| Compound | Space group | System | Method | Result | observed |
|---|---|---|---|---|---|
| Cu2AlSb | Pmn21 | +3% uniaxial strain along [001] | DFT-PBE | a-axis length 4.073 angstrom; length of lattice vector b 6.436 angstrom; c lattice constant 5.190 angstrom; ρ 6.733 g/cm3; average nearest-neighbour interatomic distance 2.580 angstrom; minimum distance from Al to its nearest neighbors 2.524 angstrom | - |
| Ni3PdCo3Fe | P-4m2, no. 115 | uniaxial [001] strain of -1.2% | DFT-PBEsol | a-axis length 3.560 angstrom; c lattice constant 6.957 angstrom; ρ 9.702 g/cm3; average nearest-neighbour interatomic distance 2.458 angstrom; minimum distance from Co to its nearest neighbors 2.433 angstrom; d_max from Co to its first coordination shell 2.546 angstrom | - |
| TaNbIr2 | P4/mmm | - | DFT-PBEsol | a-axis length 2.847 angstrom; c lattice constant 7.695 angstrom; ρ 17.52 g/cm3; average nearest-neighbour interatomic distance 2.781 angstrom; minimum distance from Ta to its nearest neighbors 2.777 angstrom; d_max from Ta to its first coordination shell 2.847 angstrom | - |
| TaNbN2 | C2/m | - | DFT-PBE | a-axis length 10.37 angstrom; length of lattice vector b 3.119 angstrom; c lattice constant 5.453 angstrom; ρ 11.51 g/cm3; average nearest-neighbour interatomic distance 2.152 angstrom; angle between the a and c axes of the conventional cell 98.91 degrees | - |
| beta-tridymite silicon(IV) oxide | - | external pressure of 2 GPa | DFT (r2SCAN) | a-axis length 5.214 angstrom; c lattice constant 8.506 angstrom; ρ 1.992 g/cm3; average nearest-neighbour interatomic distance 1.596 angstrom; minimum distance from O to its nearest neighbors 1.596 angstrom; d_max from O to its first coordination shell 1.596 angstrom | SiO2 (high tridymite, P63/mmc) at ambient pressure: a = 5.03, c = 8.22 Å (high-temperature form), density = 2.2 g/cm³ (high-temperature form) |
| MgGe2SiO5 | P3m1, no. 156 | - | rVV10 | a-axis length 3.014 angstrom; c lattice constant 15.40 angstrom; ρ 3.805 g/cm3; average nearest-neighbour interatomic distance 1.936 angstrom | - |
| CdCu3Ni2Eu | Pnma, no. 62 | - | PBE+U | a-axis length 8.399 angstrom; length of lattice vector b 5.053 angstrom; c lattice constant 10.47 angstrom | - |
| hcp Ru | P63/mmc | -1% biaxial strain in the (0001) plane | DFT-PBEsol | a-axis length 2.661 angstrom; c lattice constant 4.272 angstrom; ρ 12.81 g/cm3; average nearest-neighbour interatomic distance 2.631 angstrom; minimum distance from Ru to its nearest neighbors 2.631 angstrom; d_max from Ru to its first coordination shell 2.661 angstrom | unstrained Ru (P63/mmc): a = 2.704, c = 4.278 Å (powder, X-ray diffraction); unstrained Ru (cph, P63/mmc): density = 12.45 g/cm³ (293 K) |
| lanthanum yttriate | P3m1, no. 156 | uniaxial [0001] strain of -1% | DFT-PBEsol | a-axis length 3.790 angstrom; c lattice constant 17.52 angstrom; ρ 6.304 g/cm3; average nearest-neighbour interatomic distance 2.328 angstrom; minimum distance from Y to its nearest neighbors 2.205 angstrom; d_max from Y to its first coordination shell 2.547 angstrom | - |
| Ti7Hf2 | Amm2, no. 38 | uniaxial [100] strain of +3% | DFT (LDA) | a-axis length 2.934 angstrom; length of lattice vector b 13.51 angstrom; c lattice constant 7.845 angstrom; ρ 7.392 g/cm3; average nearest-neighbour interatomic distance 2.657 angstrom; minimum distance from Hf to its nearest neighbors 2.587 angstrom | - |
| NiRuGdSi2 | I-4m2, no. 119 | - | DFT-PBE | a-axis length 3.985 angstrom; c lattice constant 10.07 angstrom; ρ 7.750 g/cm3; average nearest-neighbour interatomic distance 2.506 angstrom; minimum distance from Si to its nearest neighbors 2.362 angstrom; d_max from Si to its first coordination shell 2.498 angstrom | - |
| TiCs2Cl3Br3 | R3m, no. 160 | - | DFT-PBEsol | a-axis length 7.395 angstrom; c lattice constant 18.02 angstrom; ρ 3.852 g/cm3; average nearest-neighbour interatomic distance 2.693 angstrom; minimum distance from Br to its nearest neighbors 2.522 angstrom; d_max from Br to its first coordination shell 2.522 angstrom | - |
| WTaC2 | Pmm2, no. 25 | ε_biax = +1% in the (001) plane | DFT (r2SCAN) | a-axis length 2.885 angstrom; length of lattice vector b 3.009 angstrom; c lattice constant 5.127 angstrom; ρ 14.51 g/cm3; average nearest-neighbour interatomic distance 2.227 angstrom; minimum distance from C to its nearest neighbors 2.202 angstrom | - |
| Co7SnO12 | R-3 | - | PBE+U | a-axis length 10.11 angstrom; c lattice constant 6.224 angstrom | - |
| In4PAsSb2 | I-4 | -0.75% biaxial strain in the (001) plane | DFT (LDA) | a-axis length 6.157 angstrom; c lattice constant 12.44 angstrom; ρ 5.695 g/cm3; average nearest-neighbour interatomic distance 2.610 angstrom; minimum distance from As to its nearest neighbors 2.616 angstrom; d_max from As to its first coordination shell 2.616 angstrom | - |
| titanium trisulphide | - | free-standing 2D crystal | DFT-PBEsol | a-axis length 3.367 angstrom; length of lattice vector b 4.903 angstrom; average nearest-neighbour interatomic distance 2.244 angstrom; separation of the outermost nuclei along the surface normal 5.634 angstrom | - |